- spinel Zn2SnO4: r2SCAN meta-GGA crystal density 6.458 g/cm³, mean distance to the closest neighbouring atom 2.011 Å, lattice parameter a 8.639 Å, ⟨dNN⟩ (Sn site, 4-fold coordination) 1.974 Å [experimental value: density 6.393 g/cm³ (spinel, X-ray density), a = 8.65 Å (H1_1 (spinel type), diffraction)]
- WMo2 (P4/mmm), on the lattice of TaMo2: r2SCAN meta-GGA mean distance to the closest neighbouring atom 2.766 Å, ⟨dNN⟩ (W site, 8-fold coordination) 2.767 Å
- Sr4Sb2O (I4mm), -2% uniaxial strain along [001]: r2SCAN meta-GGA static dielectric constant 25.7
- Mo6GaSb (Pm-3): DFT-LDA volume 15.3 A^3/atom
- Al2Se3 (Cc), +2% biaxial strain in the (001) plane, other dimensions held: DFT (PBEsol) (remark: without LO-TO splitting) highest phonon wavenumber at q = 0 (without LO–TO splitting) 411 cm-1
- HfPt4Se9Te (P3m1): GFN1-xTB (tight binding) (remark: doubtful: it relaxed to a cell whose proportions differ from the given one's by over 8%) volume 20.0 A^3/atom
- ordered Mg0.4Cd0.6S (Imm2), -1% biaxial strain in the (100) plane: DFT-LDA calculated smallest valence-to-conduction band gap at the same k-point 1.861 eV
- Zr6N (P-31m): HSE06 hybrid DFT volume 20.6 A^3/atom
- ordered In0.5Al0.5N (R3m): HSE06 hybrid DFT crystal density 5.480 g/cm³, mean distance to the closest neighbouring atom 1.967 Å, lattice parameter a 3.299 Å, cell parameter along the c axis 32.75 Å, ⟨dNN⟩ (N site, 4-fold coordination) 2.033 Å
- Ba2ZrTiN4 (I-4), on the lattice of Ba2HfZrN4: optB88-vdW calculated smallest valence-to-conduction band gap at the same k-point 2.090 eV
- AlB4N5 (R3m), at 5 GPa: r2SCAN meta-GGA calculated band gap Eg 3.43 eV
- Cs2LiBiBr6 (Fm-3m): HSE06 hybrid DFT calculated smallest valence-to-conduction band gap at the same k-point 4.120 eV
- CaCu2Zn3 (P6/mmm): PET-OMAD-S (machine-learned potential) stiffness matrix element C44 49.78 GPa, VRH Poisson's ratio 0.275, polycrystalline longitudinal sound velocity 4.741 km s⁻¹, transverse elastic wave velocity in the polycrystal 2.643 km s⁻¹, Debye temperature from elastic constants 350.2 K
- HfTaNb (I4mm): DFT-LDA heat of formation 0.04 eV per atom
- CaMgIn2I6 (Pm): rVV10 calculated smallest valence-to-conduction band gap at the same k-point 2.463 eV
- ordered Zr0.5Hf0.5GeO4 (Immm), at 5 GPa: r2SCAN+SOC calculated smallest valence-to-conduction band gap at the same k-point 2.220 eV
- CaAu2GaGe (I4mm), on the lattice of CaRh2GaGe: r2SCAN meta-GGA density of states N(E) averaged over approximately EF ± 0.2 eV 0.381 states/eV per atom, isotropically averaged Drude plasma energy 5.910 eV, free-carrier plasma energy in the ab plane 5.727 eV, unscreened plasma frequency along c 6.261 eV, orientationally averaged ρλ figure of merit 12.32 10⁻¹⁶ Ω m², resistivity–mean free path product in the basal plane 12.71 10⁻¹⁶ Ω m²
- Ga4AlN3Sb2 (R3m): PET-MAD-S 1.6 (machine-learned potential) (remark: without LO-TO splitting) highest phonon wavenumber at q = 0 (without LO–TO splitting) 742 cm-1
- SrMgCdSn2 (F222): MS-PBEl density of states N(E) averaged over approximately EF ± 0.4 eV 0.373 states/eV per atom
- ordered Sr0.5Ca0.5TiO3 (Imm2): HSE03+SOC calculated smallest valence-to-conduction band gap at the same k-point 3.546 eV
- Nb2Ru (I4/mmm): HSEsol compression modulus 252 GPa
- ordered Sc0.5Al0.5N (R3m), at 16 GPa: GLLB-SC (remark: doubtful) effective mass of electrons 1.82 m₀
- GeBi2SeTe3 (R3m), +3.6% biaxial strain in the (11-20) plane: BEEF-vdW min. optical phonon freq. at Γ (imag. as negative) 20.18 cm-1
- Zn2HfO4 (Imma): r2SCAN+rVV10 effective mass of electrons 0.32 m₀
- InTaSe4 (P2/c), -1% uniaxial strain along [100]: DFT (PBEsol) density of states N(E) averaged over approximately EF ± 0.4 eV 0.235 states/eV per atom, strain-induced change in total energy 0.393 meV per atom, tension-positive uniaxial stress -0.489 GPa
- Li2O (P4_2/mnm), +3% biaxial strain in the (001) plane: WC volume 9.9 A^3/atom [experimental value: unstrained Li2O (Fm-3m): volume 8.26 Å³/atom (diffraction)]
- Sr2Hf2ZrO8 (C2/m): HSE06+BSE binding energy E_bind of the lowest momentum-direct exciton 0.979 eV, energy of the lowest optically active exciton 4.994 eV, BSE refractive index at 589 nm 2.006
- CdAlAsSe (R3m): PET-OMat-S (machine-learned potential) heat of formation -0.54 eV per atom
- BaSiSe3 (C2/m): r2SCAN+D4 (remark: doubtful) harmonic mean of the directional hole effective masses 0.958 m₀
- In6GaP7 (R3m): DFT (PBEsol) min. optical phonon freq. at Γ (imag. as negative) 31.04 cm-1, isotropic average of the lattice thermal conductivity tensor at 300 K 33.87 W/mK, phonon thermal conductivity perpendicular to the c-axis at 300 K 35.39 W/mK, c-axis lattice thermal conductivity at 300 K 30.82 W/mK, isotopically pure lattice thermal conductivity κ_pure at 300 K, averaged over x, y and z 34.17 W/mK
- Co2PdAl3 (P4/mmm): AM05 compression modulus 185 GPa
- ordered KBeP0.5As0.5 (P-6m2): r2SCAN meta-GGA volume 21.7 A^3/atom